KPdRhF6 (Pmmm) by HSE06 -> largest atomic moment 1.37 μB, magnetisation 0.00 T, lead of parallel spins over the best other order -108 meV per magnetic atom
Y2NiSi2 (Cmcm) by r²SCAN -> largest atomic moment 0.06 μB, magnetisation 0.03 T, size of the spin polarisation at Fermi level 1 %, lead of parallel spins over the best other order 1 meV per magnetic atom
GdFeO3-type YTiO3 by r²SCAN -> largest atomic moment 0.65 μB, magnetisation 0.20 T, lead of parallel spins over the best other order 10 meV per magnetic atom; vs experiment: ordered moment = 0.753 μB (for Ti, 2 K, neutron powder diffraction), net moment = 0.168 μB/atom (in a field of 7 T along the easy axis, at 5 K, by SQUID magnetometry, on a single crystal)
Cr3TeBr7 (P3m1) by r2SCAN+rVV10 -> largest atomic moment 2.96 μB, magnetisation 0.36 T, lead of parallel spins over the best other order 1 meV per magnetic atom
FeCo3P2 (P4mm) by r²SCAN -> largest atomic moment 2.49 μB, magnetisation 0.00 T, size of the spin polarisation at Fermi level 0.0 %, lead of parallel spins over the best other order -6 meV per magnetic atom
Mn2FePd5As (I-4m2) by r²SCAN -> largest atomic moment 4.09 μB, magnetisation 0.00 T, size of the spin polarisation at Fermi level 0.0 %, lead of parallel spins over the best other order -135 meV per magnetic atom
InOsO4 (P21/c) by r²SCAN -> largest atomic moment 1.20 μB, magnetisation 0.00 T, lead of parallel spins over the best other order -182 meV per magnetic atom
Cs3KFeSe3 (P31c) by r2SCAN+rVV10 -> largest atomic moment 3.28 μB, magnetisation 0.00 T, lead of parallel spins over the best other order -1 meV per magnetic atom